Simulation summary

With PET-OMat-S (machine-learned potential), we obtain for AlNiY3S7 (P63) (remark: not the ground state) an average volume per atom of 20.4 Å3/atom. With GGA-PBE, we obtain for Zr2LaRbO6 (Amm2) an a-axis lattice constant of 8.388 angstrom, a unit-cell edge length b of 5.887 angstrom, a unit-cell parameter c of 5.945 angstrom, a crystal density of 5.688 g/cm^3, a mean nearest-neighbour (NN) spacing of 2.204 angstrom and a shortest Zr–X distance (X in the first shell) of 2.067 angstrom. Calculations on TiCs2PCl (P-6m2) with GGA-PBEsol yield a ΔH_f of -0.78 eV per atom. With GGA-PBE, we obtain for cubic GaP a ΔH_f of -0.43 eV per atom. Measurements on it find a formation enthalpy of -24.9 kcal/mol, or -0.54 eV/atom (sphalerite, 298 K, from cell with black phosphorus, emf). With PBE+D3(BJ), we obtain for w-BN (P63mc) (+1.5% isotropic strain within the (0001) plane) a static dielectric constant ε_0 of 6.9. When unstrained BN (hexagonal, P63/mmc) is measured, the static permittivity is 4.08 (ceramic, 298 K, at 1 MHz). Calculations on Zr2PbBaO6 (Pmm2) ([001]–[100] shear strain: +2.25%) with MACE-MPA-0 (machine-learned potential) yield a strain energy of 1.245 meV/atom and a τ of 1.162 GPa. Calculations on Zr2HfSe6 (Immm) with DFT-LDA (remark: doubtful) yield a density of electronic states g(E) within roughly 0.2 eV on either side of the Fermi level of 0.392 states/eV per atom. With MACE-MPA-0 (machine-learned potential), we obtain for Ta2AsP (Imm2) (+4.5% uniaxial strain along [010], other dimensions held) (remark: without LO-TO splitting) a highest optical phonon frequency at Γ of 320 cm-1. Calculations on Pt4GeSi (P-6m2) (pressure: 6 GPa) with r²SCAN yield a density of electronic states g(E) within roughly 0.2 eV on either side of the Fermi level of 0.438 states/eV per atom. Calculations on 1T-TaSe2 (P-3m1) with rVV10 yield an average volume per atom of 22.8 Å3/atom. In experiments on TaSe2 (P63/mmc), the volume is 21.67 Å³/atom (diffraction). Calculations on GaSb-I (-2% isotropic strain within the (001) plane) with GGA-PBE yield a strain energy of 6.284 meV/atom and a direction-averaged in-plane stress σ_ip (positive for tension) of -1.663 GPa. Calculations on SiGe (P63/mmc) with PET-OMat-S (machine-learned potential) yield a G_H of 14.36 GPa, a Young's modulus (Voigt–Reuss–Hill average) of 39.84 GPa and a relative energy vs. the Imm2 polymorph of 374.1 meV/atom. Calculations on hexagonal WN (P-6m2) (-1.6% isotropic strain within the (0001) plane) with PBE+SOC yield a density of electronic states g(E) within roughly 0.2 eV on either side of the Fermi level of 0.509 states/eV per atom and an average Fermi velocity of 6.869 10⁵ m/s. Calculations on zincblende CuCl with GW (G0W0@PBE) yield a computed smallest direct gap of 1.199 eV. As measured, CuCl (F-43m) has a band gap of 3.4 eV. With GGA-PBE, we obtain for BaO (Fm-3m) (on the lattice of SrO) a n_e − n_o of 0.000. Calculations on VNbO4 (Cmmm) with MACE-MPA-0 (machine-learned potential) yield an average volume per atom of 11.6 Å3/atom. Calculations on Ge5SiN8 (I-4) with GGA-PBE yield an average volume per atom of 11.3 Å3/atom. Calculations on NbSSe (P-6m2) (under uniaxial strain of -1.5% in the [0001] direction) with PBE+D3(BJ) yield an average volume per atom of 19.1 Å3/atom. Calculations on Bi5Ga (P-62m) with r²SCAN (remark: doubtful) yield a density of electronic states g(E) within roughly 0.2 eV on either side of the Fermi level of 0.539 states/eV per atom. Calculations on Si5CGe4 (R3m) (under uniaxial strain of +1% in the [1-100] direction) with r²SCAN yield a density of electronic states g(E) within roughly 0.2 eV on either side of the Fermi level of 0.043 states/eV per atom, a strain energy of 0.825 meV/atom and a uniaxial stress (+ tensile, − compressive) of 1.375 GPa. Calculations on CoBe12 (I4/mmm) with GGA-PBE yield a density of electronic states g(E) within roughly 0.4 eV on either side of the Fermi level of 0.167 states/eV per atom, a G_H of 102.6 GPa, a Young's modulus (Voigt–Reuss–Hill average) of 243.3 GPa, an elastic stiffness constant C11 of 332.7 GPa, an elastic stiffness constant C12 of 28.71 GPa and an elastic stiffness constant C13 of 31.79 GPa. Calculations on B2NP (P-6m2) with vdW-DF yield an average volume per atom of 13.8 Å3/atom. With optB88-vdW, we obtain for ZrBr3 (P63/mcm) (remark: doubtful) a density of electronic states g(E) within roughly 0.2 eV on either side of the Fermi level of 0.401 states/eV per atom. With revPBE+D3(BJ), we obtain for ZnSiN2 (P3m1) a lowest Γ-point phonon frequency excluding acoustic modes (imaginary reported as negative) of 165.1 cm-1. With WC, we obtain for rocksalt InN a bulk modulus of 167 GPa. Experiment gives InN (Fm-3m) a bulk modulus of 163 GPa (rock-salt, high-pressure phase, zero-pressure value, energy-dispersive XRD). Calculations on In3P2As (Cm) with r2SCAN+D3(BJ) (remark: doubtful: it includes the strain energy of another functional's geometry) yield a ΔH_f of -0.36 eV per atom. With GGA-PBE, we obtain for NiVSi (P-62m) (cell parameters taken from VRuSi) a net spin moment of 0.28 μB per atom. Calculations on AlGa2InO6 (Cm) with MACE-MPA-0+D3(BJ) (machine-learned potential) yield a G_H of 52.27 GPa, a Young's modulus (Voigt–Reuss–Hill average) of 139.5 GPa, a ν_VRH of 0.334, a longitudinal wave speed c_L in a polycrystal of 6.136 km s⁻¹, a polycrystalline shear wave velocity of 3.063 km s⁻¹ and a Debye characteristic temperature from elastic data of 456.7 K. With MACE-MPA-0 (machine-learned potential), we obtain for RhCo5 (Pmm2) (remark: without LO-TO splitting) a highest optical phonon frequency at Γ of 269 cm-1. Calculations on BaGe2O5 (P-1) with rigid-ion Morse (force field) yield a lowest Γ-point phonon frequency excluding acoustic modes (imaginary reported as negative) of 95.66 cm-1. With DFT-LDA, we obtain for Cu3S4 (Fd-3m) (remark: doubtful: it includes the strain energy of another functional's geometry) a ΔH_f of -0.18 eV per atom. With GGA-PBEsol, we obtain for PbFCl-type BaFI (remark: without LO-TO splitting) a highest optical phonon frequency at Γ of 244 cm-1.